| formula | space group | case | theory | remark | result | experimental value |
|---|---|---|---|---|---|---|
| cobalt (Co) | P6_3/mmc, hexagonal | (20-21)-oriented surface, miscut from (10-11), no reconstruction, short first interlayer spacing on the terrace, lowest-energy step-edge termination (PBEsol), minimum coordination number 8 at Co | DFT (PBEsol) | not checked against measurements | work function 4.9 eV | Co (hcp, P63/mmc): work function = 4.92 eV (He I UPS) |
| indium phosphide (InP) | F-43m, cubic | Ga on P's site at the In core of the 90° Shockley partial, Burgers vector 1/6⟨112⟩, line along ⟨110⟩, glide plane (111), core structure: glide set, with the double-period reconstruction, one defect per 16.7 Å of line | DFT (r2SCAN) | this method missed its lab check in Si | binding energy to the dislocation (positive if they attract, charge 0) 1.76 eV | - |
| GaF3 (bulk) | R-3c | etch reaction GaF3(s) + 2 NMe3(g) → GaF3(NMe3)2(g) | ωB97M-V//r2SCAN+rVV10 | only r2SCAN+rVV10 has a lab check's verdict | overall reaction energy per atom removed -0.32 eV | - |
| Ni2Si | Pnma | Ag migration by the vacancy mechanism, on Ni's site, paired with a vacancy of Ni, axes b < a < c, rich limits set by the pure elements or spontaneous vacancies, ignoring other compounds | optB86b-vdW on r2SCAN geometries | the same calculation in r2SCAN missed its lab check; diffusion in real samples may be far faster | activation energy of diffusion with equilibrium vacancies (Ni-rich) 2.17 eV; activation energy of diffusion with equilibrium vacancies (Si-rich) 1.36 eV | - |